cobalt(II,III) sulfide (Co₃S₄) (Fd3̄m) was studied in MACE-MPA-0 (machine-learned potential) (remark: without LO-TO splitting), where its top zone-centre optical mode equals 381 cm⁻¹. When Co3S4 (cubic thiospinel, Fd-3m) is measured, the highest zone-centre phonon is 389 cm⁻¹ (film, Raman spectroscopy). Sr4WFe3O12 (P4/mmm) was studied in DFT (PBE), where its electronic DOS in a window of about ±0.4 eV centered on the Fermi energy equals 0.273 states/eV per atom, its electron spin polarization in an energy window around E_F equals -35.37 % and its highest spin magnetic moment among all atomic sites equals 3.379 μB. Within DFT (PBE), C7 Si1 (P4̄3m) is found to have an electron band mass of 0.42 m_0. Within DFT (PBE), Co1 Cu1 (P3m1) (with the lattice vectors of RhCo) is found to have an average distance from each atom to its closest neighbor of 2.544 angstrom and a Cu-site bond length averaged over the 12 nearest neighbours of 2.644 angstrom. In1 N3 Y2 (I4/mmm) was studied in DFT (PBE), where its calculated bandgap energy equals 0.83 eV. Within r2SCAN meta-GGA, Hg4SSeTe2 (P3m1) is found to have a volume per atom of 31.7 A^3/atom. Mo1 N2 V1 (P3̄m1) was studied in DFT (PBE), where its volume per atom equals 9.4 A^3/atom. Within DFT (PBEsol), Ge6 S1 Te5 (P1) (ε_biax = +1% in the (001) plane) is found to have a reciprocal of the direction-averaged inverse hole effective mass of 0.170 m_0. F2 Hf1 I2 (Cmmm) was studied in vdW-DF-C09, where its volume per atom equals 30.7 A^3/atom. C1 Ge1 Pb1 S1 (R3m) was studied in DFT-LDA, where its volume per atom equals 18.3 A^3/atom. CoFe (R-3m) (+1.5% uniaxial strain along [0001]) was studied in PET-OMat-S (machine-learned potential), where its E_strained − E_unstrained equals 1.604 meV atom⁻¹ and its axial stress under uniaxial loading (tensile positive) equals 3.022 GPa. lautite (CuAsS) (Pnma) (ε_biax = +2% in the (001) plane) was studied in DFT (PBE), where its calculated bandgap energy equals 0.00 eV.